Calculated properties

Calculations on Fe₂CeSi₂ (I4/mmm) with r2SCAN yield a mean atomic volume of 16 Å3/atom.
With r2SCAN, we obtain for Al₅Cu₅Y₂ (Pmmm) a mean atomic volume of 16 Å3/atom.
As measured, Sn2Al2Ca2O9 (Pbcn) has a volume of 12.25 Å³/atom (293 K, diffraction). With r2SCAN, we obtain for Sn₂Al₂Ca₂O₉ (Pbcn) a mean atomic volume of 12 Å3/atom.
Measurements on Sc2CaO4 (Pnma) find a volume of 12.20 Å³/atom (diffraction). Calculations on Sc₂CaO₄ (Fd-3m) (NM calculation) with r2SCAN+U+rVV10 yield a mean atomic volume of 13 Å3/atom.
With r2SCAN, we obtain for Ni₂Ta₃ (I4/mmm) a mean atomic volume of 15 Å3/atom.
Calculations on Y6Pd2C (P21/c) with HSE06 yield a mean atomic volume of 25 Å3/atom.
With revTPSS, we obtain for CaPd6Bi (P4/mmm) a mean atomic volume of 17 Å3/atom.
Calculations on Al₃Co₄Si (Im-3m) with r2SCAN yield a mean atomic volume of 11 Å3/atom.
Calculations on Lu₂CSe (P6₃/mmc) with r2SCAN yield a mean atomic volume of 19 Å3/atom.
Calculations on BiAu₂Tb₅ (I4/mcm) with r2SCAN yield a mean atomic volume of 27 Å3/atom.
Calculations on Tl2Nb3Se6 (R32) with r2SCAN yield a mean atomic volume of 25 Å3/atom.
With r2SCAN, we obtain for Y₃NTe₃ (P2₁/c) a mean atomic volume of 29 Å3/atom.
Calculations on W₈InCu₄Y₃O₃₂ (C2) (NM calculation) with HSE06 yield a mean atomic volume of 12 Å3/atom.
With r2SCAN+rVV10, we obtain for SnBi₂Se₄ (R-3m) a mean atomic volume of 28 Å3/atom.
Calculations on GaCu₃Li₂ (R-3m) with r2SCAN yield a mean atomic volume of 14 Å3/atom.
Calculations on Zn₃Ba₂ (Immm) with r2SCAN+rVV10 yield a mean atomic volume of 29 Å3/atom.
With r2SCAN, we obtain for PtInSn (F-43m) a mean atomic volume of 22 Å3/atom.
In the lab, LaOCl (P4/nmm) shows a volume of 19.46 Å³/atom (diffraction). With HSE06, we obtain for PbFCl-type LaOCl a mean atomic volume of 20 Å3/atom.
Calculations on MgB₁₂ (Fm-3m) with r2SCAN yield a mean atomic volume of 8 Å3/atom.
With r2SCAN, we obtain for CoIr3 (I4/mmm) a mean atomic volume of 14 Å3/atom.
Calculations on AgPd₇As₂ (I4/mmm) with r2SCAN yield a mean atomic volume of 16 Å3/atom.
With HSE06+D3, we obtain for InCuGeS₄ (I-4) a mean atomic volume of 21 Å3/atom.
With r2SCANh, we obtain for Ga2SnTe (I-42d) a mean atomic volume of 30 Å3/atom.
With r2SCAN, we obtain for LiCsSe (P4/nmm) a mean atomic volume of 29 Å3/atom.
Calculations on Cu2BeSnSe4 (I-4) with HSE06+D3 yield a mean atomic volume of 21 Å3/atom.
Calculations on Cr₃B₂ (P4/mbm) with PBEsol yield a mean atomic volume of 9 Å3/atom.
Calculations on CaY5 (Cm) with LDA yield a mean atomic volume of 31 Å3/atom.
Calculations on Ti₄MgN₅ (Immm) with r2SCAN yield a mean atomic volume of 10 Å3/atom.
Calculations on Co₂TmGe₂ (I4/mmm) with r2SCAN yield a mean atomic volume of 15 Å3/atom.
With HSE06+D3, we obtain for SnGa₄Sb₂Te (I-4) a mean atomic volume of 28 Å3/atom.
With r2SCAN, we obtain for Al₃Sr₃Si₂ (Cmcm) a mean atomic volume of 27 Å3/atom.
Calculations on AlIn₇Mg₁₆P₈N₃₂ (Cm) with r2SCANh yield a mean atomic volume of 12 Å3/atom.